Zr$_2$NbGe$_2$ (P4/mbm), (100) surface | r2SCAN | E$_{vac}$ − E$_F$: 3.9 eV
KAcO (P4/nmm) | r2SCAN | average volume per atom: 44 Å3/atom
NaZr3O2N2 (R-3m), (0001) surface | the study of adsorption in HSE06+D4 (starting from r2SCAN's structures) | CO adsorption energy (HSE06+D4): -0.33 eV
V$_2$TeO$_7$ (P2$_1$2$_1$2$_1$), (001) surface | r2SCAN | ionization potential (IP): 7.9 eV
MgZn$_3$Te$_4$ (I$\bar{4}$2m) | HSE06 | calculated electronic band gap: 2.4 eV [expt.: MgZn3Te4 (alloy, F-43m): band gap = 2.4 eV (UV-vis-NIR transmittance)]
Ac$_2$Th (I4/mmm) | r2SCAN+rVV10 | rigidity modulus: 21 GPa | Young's modulus: 52 GPa
LaSc(BO$_3$)$_2$ (P2$_1$) | r2SCAN | energy relative to the most stable decomposition products: 37 meV/atom
YCl$_2$ (P6$_3$/mmc), (0001) surface | r2SCAN+D4 | γ$_{surf}$: 0.1 J m-2
PbZn$_8$Ge$_3$O$_{16}$ (P2), Li$_{\mathrm{Zn}}$ | derived from HSE06, and from the study of a defect (r2SCAN, against HSE06's band edges) | ΔE between dopant acceptor level E$_A$ and nearest band edge: 0.65 eV
NiCu$_7$Al$_6$ (R$\bar{3}$m) | r2SCAN | K$_0$: 147 GPa
Fe$_5$Co$_4$Si (R$\bar{3}$m), (0001) surface | r2SCAN | γ$_{surf}$: 2.8 J m-2
Li6Hg3Al4SiS14 (P3) | r2SCAN | K$_0$: 45 GPa
BaCoGeO$_4$ (P6$_3$) | r2SCAN+U | heat of formation: -2.2 eV/atom
orthorhombic WB | r2SCAN | rigidity modulus: 209 GPa | Young's modulus: 525 GPa [expt.: Young's modulus = 608 GPa (β, orthorhombic Bf CrB-type)]
LiNbO$_2$F$_2$ (P2$_1$/c) | r2SCAN+rVV10 | calculated density: 4.25 g cm⁻³ | energy relative to the most stable decomposition products: -6 meV/atom | cohesive energy of the solid: 5.79 eV/atom
Li$_3$In$_{17}$N$_{18}$ (Pm), (110) surface | r2SCAN | γ$_{surf}$: 1.5 J m-2
Ba2HfSnO6 (Fm-3m) | r2SCAN | E$_{ST}$ (electron): 0.61 eV | depth of the electron polaron state below the conduction band minimum: 2.03 eV
zircon-type ScPO4 (I41/amd) | r2SCAN | net magnetic moment μ: 0.0 μB/atom
Nb2CBi2 (R-3m) | r2SCAN+rVV10 | calculated density: 9.81 g cm⁻³ | energy relative to the most stable decomposition products: 29 meV/atom | cohesive energy of the solid: 5.58 eV/atom | N(E$_F$): 0.47 per eV per atom
SmCuO2 (R-3m) | r2SCAN (remark: 4f moments left out) | net magnetic moment μ: 0.0 μB/atom
AgCuInGaS4 (I-4), (101) surface, another cut | r2SCAN+rVV10 | γ$_{surf}$: 0.7 J m-2
Ba$_2$Ac$_2$GeS$_3$ (Pmma) | r2SCAN+rVV10 | net magnetic moment μ: 0.0 μB/atom
Na$_3$Pd$_4$Sc$_3$Te$_{14}$ (R3m) | r2SCAN+rVV10 | rigidity modulus: 20 GPa | Young's modulus: 53 GPa
Ag$_7$MnTiV$_7$O$_8$F$_{32}$ (P1) | r2SCAN (remark: the magnetic order is undecided) | net magnetic moment μ: 0.1 μB/atom
BZT (Ba$_3$ZnTa$_2$O$_9$) | HSEsol | calculated minimum direct band gap: 5.16 eV | calculated density: 8.15 g cm⁻³ | energy relative to the most stable decomposition products: -48 meV/atom [expt.: density = 7.92 g/cm³ (1:2 ordered hexagonal perovskite, theoretical density from lattice parameters)]
BaY$_2$O$_2$ (I4/mmm) | r2SCAN+rVV10 | calculated electronic band gap: 0.0 eV
antiperovskite Ca$_3$SnO | r2SCAN+rVV10 | rigidity modulus: 53 GPa | Young's modulus: 124 GPa
Zn$_{11}$Fe$_4$PtI$_{32}$ (P1) | r2SCAN+rVV10 | average volume per atom: 37 Å3/atom
MnSi$_2$ (Cmce) | r2SCAN | calculated density: 4.73 g cm⁻³ | energy relative to the most stable decomposition products: 22 meV/atom | cohesive energy of the solid: 4.40 eV/atom | N(E$_F$): 0.09 per eV per atom [expt.: MnSi2 (phase not stated): density = 5.24 g/cm³ (286 K)]
KSbO3-type Bi$_3$Ru$_3$O$_{11}$ | r2SCAN | average volume per atom: 12 Å3/atom [expt.: volume = 11.84 Å³/atom (diffraction)]
NdB$_6$ (Pm$\bar{3}$m) | PBEsol | K$_0$: 181 GPa [expt.: bulk modulus = 205 GPa (single crystal, 200 K, ultrasonic)]
CoAlSi (Pnma), (201) surface, no spin | r2SCAN (remark: perhaps lowered by a distortion) | γ$_{surf}$: 1.2 J m-2